Computed values

PBE gives wurtzite ZnTe (#186) (-2% uniaxial strain parallel to [0001]) a volume of 30.4 Å³ per atom. In experiments on unstrained ZnTe (P63mc), the volume is 27.59 Å³/atom (diffraction).